Task: estimate the r2SCAN result for HfZrNbN3 (P-6m2).
Answer: cell volume per atom 11.4 Å3/atom

Task: estimate the BEEF-vdW result for KAg2SbSe4 (I-42m).
Answer: cell volume per atom 30.8 Å3/atom

Q: What does SCAN+rVV10 give for Cs2LiBiBr6 (Fm-3m)?
A: The cell volume per atom is 33.9 Å3/atom.

Q: What does r2SCAN give for Ti6AlInN2 (Fm-3m)?
A: The cell volume per atom is 14.3 Å3/atom.

Q: What does r2SCAN give for TaVTi4Ga2 (I4/mmm) (-1% biaxial strain in the (001) plane)?
A: The cell volume per atom is 15.9 Å3/atom.

Task: estimate the PET-MAD-S 1.6 (machine-learned potential) result for Sr2PtPd3 (R-3m) (-1.6% biaxial strain in the (10-10) plane).
Answer: cell volume per atom 19.8 Å3/atom

Q: What does HSE06 give for CaPd7 (Fm-3m)?
A: The cell volume per atom is 15.9 Å3/atom.

Q: What does SOGGA11 give for RbNbSe3 (Cmc21) (+2% biaxial strain in the (001) plane) (remark: doubtful: it relaxed to a cell whose proportions differ from the given one's by over 8%)?
A: The cell volume per atom is 39.2 Å3/atom.

Q: What does HSE06 give for Ni6SnSb (P-6m2)?
A: The cell volume per atom is 12.5 Å3/atom.

Task: estimate the MACE-MPA-0+D3(BJ) (machine-learned potential) result for Li2TeI6 (P-31m).
Answer: cell volume per atom 34.7 Å3/atom

Q: What does PET-MAD-S 1.6 (machine-learned potential) give for Ga2Al3Sb5 (I-4m2)?
A: The cell volume per atom is 29.3 Å3/atom.

Task: estimate the PBEsol result for ZrGaAl (P4/nmm).
Answer: cell volume per atom 17.6 Å3/atom

Q: What does PBEsol give for IrPtAl2 (Cmmm)?
A: The cell volume per atom is 13.9 Å3/atom.

Q: What does MACE-MPA-0 (machine-learned potential) give for alpha-Ti (P63/mmc)?
A: The cell volume per atom is 17.3 Å3/atom.
In the lab, it shows a volume of 17.66 Å³/atom (diffraction).

Task: estimate the PET-OMat-S+D3(BJ) (machine-learned potential) result for C6N4 (P21/c) (at 1.5 GPa).
Answer: cell volume per atom 13.6 Å3/atom

Task: estimate the PBEsol result for SrHfCuAs2 (I-4m2).
Answer: cell volume per atom 21.6 Å3/atom

Task: estimate the SOGGA result for SrBiF5 (C2/c).
Answer: cell volume per atom 14.3 Å3/atom

Task: estimate the PET-MAD-S 1.6 (machine-learned potential) result for Ag2ZnSiS4 (I-4).
Answer: cell volume per atom 20.8 Å3/atom

Q: What does PET-MAD-S 1.6 (machine-learned potential) give for SiC (Imm2) (at 10 GPa)?
A: The cell volume per atom is 10.3 Å3/atom.
As measured, SiC (24-layer polytype, R3m) at ambient pressure has a volume of 10.37 Å³/atom (diffraction).

Task: estimate the r2SCAN result for TlGaPAs (R3m).
Answer: cell volume per atom 25.1 Å3/atom

Q: What does PET-MAD-S 1.6 (machine-learned potential) give for Pb2Cd2SeSTe2 (Pm)?
A: The cell volume per atom is 28.2 Å3/atom.

Task: estimate the PBEsol result for ZrNb2Si6 (C222).
Answer: cell volume per atom 14.9 Å3/atom

Task: estimate the PBEsol+D3(BJ) result for Mg2HgZn2Te5 (R3m) (at 0.5 GPa).
Answer: cell volume per atom 29.9 Å3/atom

Q: What does HSE06 give for Ba2SrRuO6 (I4/m) (-1% biaxial strain in the (001) plane) (remark: not the ground state)?
A: The cell volume per atom is 15.2 Å3/atom.

Task: estimate the PET-OMat-S (machine-learned potential) result for Ag3Zn (I4/mmm).
Answer: cell volume per atom 17.1 Å3/atom

Task: estimate the r2SCAN result for chalcopyrite CuBSe2.
Answer: cell volume per atom 16.9 Å3/atom

Q: What does MS1 give for B19 WIr?
A: The cell volume per atom is 14.6 Å3/atom.
Measurements on WIr (Pmma) find a volume of 14.78 Å³/atom (diffraction).

Q: What does PBEsol give for InAsO4 (Cmcm)?
A: The cell volume per atom is 13.1 Å3/atom.

Task: estimate the HSE06 result for Sc2PSe (P4/mmm).
Answer: cell volume per atom 19.3 Å3/atom

Q: What does LDA give for YHBrI (P63mc) (-2% uniaxial strain along [0001])?
A: The cell volume per atom is 22.2 Å3/atom.

Task: estimate the PBEsol result for Ba3AlO4F (I4/mcm).
Answer: cell volume per atom 16.3 Å3/atom

Q: What does rev-vdW-DF2 give for GaS (P63/mmc) (started as NiAs type)?
A: The cell volume per atom is 18.4 Å3/atom.